First-principles data

Compound	Space group	Case	Method	Remark	Highest-frequency Γ mode without LO–TO splitting [cm^-1]	experiment
Sn2SbNbO6	Amm2	-	MACE-MPA-0 (machine-learned potential)	without LO-TO splitting	713	-
magnesium germanium nitride	P3m1	-	MS2	without LO-TO splitting	816	-
PbCdI4	P3m1	+1.2% biaxial strain in the (0001) plane	PET-OMAD-S+D3(BJ) (machine-learned potential)	without LO-TO splitting	137	-
ordered AlAs$_{0.5}$Sb$_{0.5}$	R3m	-	DFT (PBEsol)	without LO-TO splitting	359	-
Cd1 Hg1 Se1 Te1	P3m1	-	Stillinger-Weber (force field)	without LO-TO splitting	223	-
cubic cadmium telluride	-	+1% uniaxial strain along [001]	DFT (r2SCAN)	without LO-TO splitting	137	unstrained CdTe (F-43m): highest zone-centre phonon = 141 cm⁻¹ (Raman scattering)
zinc-blende indium(III) nitride	-	-	PBE+D3(BJ)	without LO-TO splitting	451	InN (F-43m): highest zone-centre phonon = 457 cm⁻¹ (film, Raman scattering)
Al2 Ru1	I4/mmm	-1.5% uniaxial strain along [100]	DFT (PBEsol)	without LO-TO splitting	452	-
Bi1 Ga1 O3	R-3	-	SevenNet-0+D3(BJ) (machine-learned potential)	doubtful: it relaxed to a cell whose proportions differ from the given one's by over 8%; without LO-TO splitting	605	-
zinc-blende aluminum antimonide	-	-	PBEsol+D3(BJ)	without LO-TO splitting	323	highest zone-centre phonon = 319 cm⁻¹ (infrared reststrahlen reflectivity)
Ga1 N3 Sc1 Y1	I4mm	-	PET-OMAD-S (machine-learned potential)	without LO-TO splitting	609	-
Nb1 O4 Sb1	Cmmm	at 8 GPa	DFT (PBEsol)	without LO-TO splitting	689	-
As2 Ga3 P1	I-4m2	-	DFT (PBEsol)	without LO-TO splitting	347	-
titanium(IV) sulfide	-	nanosheet, on the lattice of TiSe2	PET-MAD-S 1.6 (machine-learned potential)	without LO-TO splitting	349	-
Mo2 W1	P-3m1	+3% uniaxial strain along [0001]	DFT (PBEsol)	without LO-TO splitting	242	-
ordered Ga$_{0.25}$Al$_{0.75}$As	Amm2	+3% uniaxial strain along [100], other dimensions held	r2SCAN+D3(BJ)-ATM	without LO-TO splitting	378	-
ordered Sn$_{0.125}$Si$_{0.875}$	Pm	+0.75% biaxial strain in the (100) plane	GFN1-xTB (tight binding)	without LO-TO splitting	459	-
Mo2 Re1 S8 W1	Pmm2	-	GFN1-xTB (tight binding)	doubtful: it relaxed to a cell whose proportions differ from the given one's by over 8%; without LO-TO splitting	424	-
MoS2	-	sheet, -2% uniaxial strain along a shortest lattice vector	PET-OMAD-S (machine-learned potential)	without LO-TO splitting	465	-
SnMoS4	P-6m2	-	DFT (LDA)	without LO-TO splitting	429	-
Ga7AlP8	P-4m2	on the lattice of Ga7AlAs8	DFT (PBEsol)	without LO-TO splitting	407	-
Pb3 Se2 Te1	P-3m1	+1.5% biaxial strain in the (0001) plane	DFT (PBEsol)	without LO-TO splitting	138	-
OII-titania	-	-	DFT (PBEsol)	without LO-TO splitting	691	TiO2 (P42/mnm): highest zone-centre phonon = 828 cm⁻¹ (300 K, polarised Raman)
cubic SrTiO3	Pm-3m	-	SevenNet-0 (machine-learned potential)	without LO-TO splitting	498	highest zone-centre phonon = 546 cm⁻¹ (cubic perovskite, earlier experimental reports)
Al3PAs2	Imm2	on the lattice of Ga3PAs2	GFN1-xTB (tight binding)	without LO-TO splitting	344	-
Mo4 S1 Se4 Te3	P3m1	+3% biaxial strain in the (0001) plane, other dimensions held	PET-OMat-S+D3(BJ) (machine-learned potential)	without LO-TO splitting	394	-
zinc-blende aluminum arsenide	-	+2.4% uniaxial strain along [001], other dimensions held	DFT (PBE)	without LO-TO splitting	337	unstrained AlAs (zinc blende, F-43m): highest zone-centre phonon = 363 cm⁻¹ (Raman)
SnSiO4	Cmmm	+0.8% biaxial strain in the (100) plane	DFT (LDA)	without LO-TO splitting	834	-
Cd1 F6 Pb1 Rb2	P4/mmm	-	PET-MAD-S 1.6 (machine-learned potential)	without LO-TO splitting	434	-
ZrHfO4	P-4m2	+2% biaxial strain in the (001) plane, other dimensions held	DFT (PBE)	without LO-TO splitting	605	-
Ta2NbSi6	C222	-	MACE-MPA-0 (machine-learned potential)	without LO-TO splitting	394	-
C5 Ta3 W3	Cm	-	MACE-MPA-0 (machine-learned potential)	without LO-TO splitting	643	-